{"formula": "Be₂B", "case": "(111) surface slab, thickness ≈ 11 Å, Ti substituted for the outermost Be", "xc": "DFT (PBEsol)", "net magnetic moment μ [Bohr magnetons per atom]": 0.1}
{"formula": "Ba₃Sn₂RuO₉", "sg": "P3̄m1", "xc": "DFT (PBEsol)", "remark": "doubtful", "electronic density of states near the Fermi level (within about 0.4 eV) [states/eV per atom]": 0.256, "near-EF spin polarization [%]": -79.43, "maximum local spin moment [μ_B]": 1.348}
{"formula": "Na4TlCl4Br", "sg": "R-3m", "xc": "DFT (PBE)", "mh* (harmonic average over directions) [mₑ]": 4.332}
{"formula": "Pt", "sg": "Fm3̄m", "case": "neutral interstitial O (Oᵢ), simulation box of 27 atoms", "xc": "DFT (PBEsol)", "electronic density of states near the Fermi level (within about 0.4 eV) [states/eV per atom]": 1.342}
{"formula": "Ca₂PtZn", "sg": "Amm2", "case": "(010) slab, t_film = 6.3 Å", "xc": "BLYP", "electronic density of states near the Fermi level (within about 0.2 eV) [states/eV per atom]": 0.438}
{"formula": "2H-WS₂", "sg": "P6₃/mmc", "case": "Cl dopant on a S site (Cl_{S}), biaxial ε∥ = +2% on (0001), doping level 1/16", "xc": "PBE+D3(BJ)", "substitution energy [eV]": 1.7}
{"formula": "Ag₃Sn", "sg": "Pmmn", "case": "(100) slab, t_film = 7.2 Å", "xc": "PW91", "surface energy [J/m^2]": 0.7}
{"formula": "S-phase MgCuAl₂", "xc": "r2SCAN meta-GGA", "atomic volume [Å³ per atom]": 16, "measured": "volume 16.55 Å³/atom (diffraction)"}
{"formula": "Bi2Se3", "sg": "Pnma", "case": "Cr substituting for Bi (site 1 of 2), 12.5% Cr", "xc": "DFT (PBEsol)", "total magnetic moment per cell [μ_B]": 3, "maximum local spin moment [μ_B]": 2.875}
{"formula": "Ca₂PI", "sg": "R3̄m", "case": "(112̄0) slab, t_film = 17.2 Å", "xc": "PET-MAD-S 1.6 (machine-learned potential)", "surface energy [J/m^2]": 0.8}
{"formula": "MgZn₃O₄", "sg": "Amm2", "case": "(010) slab, t_film = 11.7 Å", "xc": "AM05", "electron affinity [eV]": 5.2}
{"formula": "Na₂SeO₄", "sg": "Fddd", "case": "(010) slab, t_film = 7.8 Å", "xc": "DFT (PBE)", "surface energy [J/m^2]": 0.4}
{"formula": "tetragonal WSi₂", "sg": "I4/mmm", "case": "(001) slab, t_film = 3.9 Å", "xc": "DFT (PBE)", "surface energy [J/m^2]": 2.4}
{"formula": "NbW", "sg": "Cmmm", "xc": "WC", "electronic density of states near the Fermi level (within about 0.2 eV) [states/eV per atom]": 0.665, "average Fermi velocity [10⁵ m/s]": 7.107}
{"formula": "MgCoF₄", "sg": "Cmmm", "case": "(010) slab, t_film = 13.2 Å", "xc": "PBEsol+U", "remark": "doubtful: it includes the strain energy of another functional's geometry", "surface energy [J/m^2]": 0.7}
{"formula": "Sc3AlN4", "sg": "R-3m", "case": "Ge substituting for Al, 1 in 4", "xc": "DFT (PBEsol)", "calculated highest occupied to lowest unoccupied eigenvalue gap [eV]": 0.000}
{"formula": "BaZnO₂", "sg": "P3₁21", "xc": "rigid-ion Morse (force field)", "atomic volume [Å³ per atom]": 17, "measured": "volume 16.84 Å³/atom (diffraction)"}
{"formula": "L12 TaIr₃", "sg": "Pm3̄m", "xc": "r2SCAN meta-GGA", "remark": "doubtful: it includes the strain energy of another functional's geometry", "ΔEf [eV/atom]": -0.7}
{"formula": "4H-SiC", "case": "(101̄0) slab, 10.7 Å layer with hydrogen surface passivation", "xc": "DFT (PBEsol)", "calculated Eg [eV]": 2.5, "measured": "bulk SiC (4H, P63mc): band gap 3.2 eV (scanning tunnelling spectroscopy)"}
{"formula": "SnZnTeSe", "sg": "R3m", "xc": "DFT-LDA", "ΔEf [eV/atom]": -0.4}
{"formula": "ZnAuGe2", "sg": "Pmn21", "case": "(010) surface, 13.0 Å film", "xc": "DFT-LDA", "WF [eV]": 4.5}
{"formula": "Hf₃SnSe₂S₆", "case": "neutral vacant Se site (Va_{Se}) in a sheet, simulation box of 36 atoms", "xc": "DFT (PBEsol)", "calculated largest energy gap near the Fermi level [eV]": 0.629, "calculated highest occupied to lowest unoccupied eigenvalue gap [eV]": 0.629}
{"formula": "ThPd₂Si₂", "sg": "I4/mmm", "case": "Pt dopant on a Pd site (Pt_{Pd}), substituted fraction x = 1/10", "xc": "r2SCAN meta-GGA", "cell length a [Å]": 4.220, "c-axis length [Å]": 10.02, "mean dopant-site bond length (CN = 4) [Å]": 2.480, "volume change per atom [%]": 0.032}
{"formula": "cubic Ag₂O", "case": "(111) slab, t_film = 5.6 Å", "xc": "r2SCAN meta-GGA", "surface energy [J/m^2]": 0.7}